With PET-MAD-S 1.6 (machine-learned potential), we obtain for ordered Sn0.2Si0.8C in R3m (at 6 GPa) an average volume per atom of 11.2 A^3/atom.

With DFT (PBEsol), we obtain for Cl5 Cs3 Ni1 in I4/mcm a maximum local spin moment of 1.395 μB.

Calculations on marcasite RuP2 with r²SCAN+rVV10 yield a bulk modulus B0 of 205 GPa.

With MACE-MPA-0 (machine-learned potential), we obtain for Fe1 H6 Sn2 in Fm-3m an enthalpy of formation of 0.23 eV/atom.

With PW91, we obtain for Co2 Ni1 Pt1 in P3m1 (-0.8% uniaxial strain along [1-100]) a density of states N(E) averaged over approximately EF ± 0.2 eV of 0.899 states/eV per atom, an average Fermi velocity of 3.524 10⁵ m/s, a spin polarisation near the Fermi level of -62.27 %, a maximum local spin moment of 1.795 μB, an energy relative to the unstrained structure of 0.753 meV atom⁻¹ and a uniaxial stress σ (positive in tension) of -2.483 GPa.

Calculations on ordered PtS0.5Se1.5 in P21/m with SevenNet-l3i5 (machine-learned potential) (remark: doubtful: it includes the strain energy of another functional's geometry) yield an enthalpy of formation of -0.37 eV/atom.

Calculations on Mo3 Re1 S8 in P-6m2 with rev-vdW-DF2 yield a density of states N(E) averaged over approximately EF ± 0.4 eV of 0.268 states/eV per atom.

Calculations on Ga2AlN3 in P3m1 with DFT-LDA yield an average volume per atom of 10.9 A^3/atom.

With DFT (PBE), we obtain for Al2 Mo1 in I4/mmm a density of states N(E) averaged over approximately EF ± 0.2 eV of 0.918 states/eV per atom and an average Fermi velocity of 3.056 10⁵ m/s.

With DFT (PBE), we obtain for ZrTaNb5N7 in Cm an enthalpy of formation of -1.30 eV/atom.

With PBE+D3(BJ), we obtain for Hf1 Nb1 S3 Te1 in P3m1 (at 0.5 GPa) an average volume per atom of 21.4 A^3/atom.

Measurements on CrSb2 (Pnnm) find a volume of 22.59 Å³/atom (diffraction). Calculations on marcasite CrSb2 with DFT (PBEsol) (remark: not the ground state) yield an average volume per atom of 21.4 A^3/atom.

With DFT (PBE), we obtain for a 2D slab of S2 Se2 Ta1 V1 (on the lattice of TaNbS2Se2) (remark: doubtful) a density of states N(E) averaged over approximately EF ± 0.2 eV of 0.517 states/eV per atom.

With DFT (PBEsol), we obtain for Al1 Cu3 In2 O6 in C2/m (+3% biaxial strain in the (001) plane, other dimensions held) a CBM effective mass of 0.46 m0.

Calculations on Ni1 Pt1 V1 in Pmmm (+1.5% biaxial strain in the (001) plane) with DFT (PBEsol) yield an a-axis length of 2.696 Å, a unit-cell edge length b of 3.645 Å, a c of 7.886 Å, a mass density of 13.06 g cm⁻³, an average distance from each atom to its closest neighbor of 2.536 Å and a d_min(Ni–first shell) of 2.436 Å.

Calculations on Au3In in P-3m1 with PET-MAD-S 1.6 (machine-learned potential) (remark: doubtful: it relaxed to a cell whose proportions differ from the given one's by over 8%) yield an enthalpy of formation of -0.04 eV/atom.

Calculations on SrMg2Bi2 in P-3m1 (on the lattice of CaMg2Bi2) with TPSS yield a directionally averaged hole effective mass (harmonic mean) of 0.117 m0.

With rev-vdW-DF2, we obtain for GeBi2Sb2Te7 in P-3m1 (+3% uniaxial strain along [11-20], other dimensions held) a calculated Eg (direct) of 0.181 eV.

With DFT (PBE), we obtain for As1 B2 N1 in P3m1 an average volume per atom of 9.9 A^3/atom.

Calculations on Al1 Ga2 P3 in I-4m2 (-0.8% biaxial strain in the (001) plane) with r2SCAN meta-GGA yield an energy relative to the unstrained structure of 1.286 meV atom⁻¹ and a half-trace of the in-plane stress tensor (compression negative) of -1.198 GPa.

Calculations on B1 BaS with WC yield a directionally averaged hole effective mass (harmonic mean) of 0.528 m0.

With DFT (PBEsol), we obtain for Al2 P7 Sc5 in C2/m (-1% biaxial strain in the (010) plane) a calculated band gap Eg of 0.00 eV.

Calculations on Bi6 Na1 Y1 in P4/mmm (at 1.5 GPa) with DFT (PBE) yield a density of states N(E) averaged over approximately EF ± 0.2 eV of 0.462 states/eV per atom.

Calculations on S5 Se1 Zn6 in P-4m2 with Stillinger-Weber (force field) yield a shear modulus (VRH average) of 25.17 GPa, a VRH Young's modulus of 68.37 GPa, an elastic tensor component C11 of 114.5 GPa, an elastic tensor component C12 of 58.48 GPa, an elastic tensor component C13 of 66.38 GPa and an elastic tensor component C33 of 110.8 GPa.